First-principles data

Calculations on rhombohedral yttrium oxide chloride with hybrid DFT (HSE06) yield a calculated direct band gap of 6.26 eV.
Calculations on RbSrSb [P4/nmm] with hybrid DFT (HSE06) yield a calculated direct band gap of 1.92 eV.
With r2SCAN+rVV10, we obtain for Hg3In2Te5Br2 [Imm2] a calculated direct band gap of 0.70 eV.
Calculations on Li4Zn3O5 [C2] with DFT (r2SCAN) yield a calculated direct band gap of 2.67 eV.
With r2SCAN+U, we obtain for K<sub>2</sub>BeFeF<sub>6</sub> [I4/mmm] a calculated direct band gap of 3.64 eV.
With hybrid DFT (HSE06), we obtain for TaSbBrF7 [P1] a calculated direct band gap of 5.03 eV.
Calculations on LiPbF<sub>3</sub> [R3m] with DFT (r2SCAN) yield a calculated direct band gap of 4.82 eV.
Experimentally, SnSe2 (P-3m1) has a smallest direct gap of 1.62 eV (optical measurement). With hybrid DFT (HSE06), we obtain for 4H-stannic selenide [P6<sub>3</sub>mc] a calculated direct band gap of 1.38 eV.
Calculations on barium selenite (BaSeO<sub>3</sub>) [P2<sub>1</sub>/m] with hybrid DFT (HSE06) yield a calculated direct band gap of 5.24 eV.
Calculations on Cs<sub>2</sub>Na<sub>3</sub>(CN<sub>2</sub>)<sub>2</sub>(N<sub>3</sub>) [Cm] with DFT-PBEsol yield a calculated direct band gap of 2.36 eV.
With hybrid DFT (HSE06), we obtain for Bi4CdSe7 [P-3m1] a calculated direct band gap of 0.70 eV.
With hybrid DFT (HSE06), we obtain for lanthanum(III) tungstate (La<sub>2</sub>W<sub>3</sub>O<sub>12</sub>) [C2/c] a calculated direct band gap of 5.43 eV.
With hybrid DFT (HSE06), we obtain for Ba5O4(O2) [Cm] a calculated direct band gap of 3.63 eV.
Calculations on Cs<sub>2</sub>KSc<sub>3</sub>Zr<sub>2</sub>S<sub>10</sub> [Cm] with hybrid DFT (HSE06) yield a calculated direct band gap of 2.78 eV.
With hybrid DFT (HSE06), we obtain for K<sub>3</sub>SbSe<sub>3</sub>S [R3c] a calculated direct band gap of 2.57 eV.
With hybrid DFT (HSE06), we obtain for GaAlF<sub>4</sub> [C2/c] a calculated direct band gap of 4.60 eV.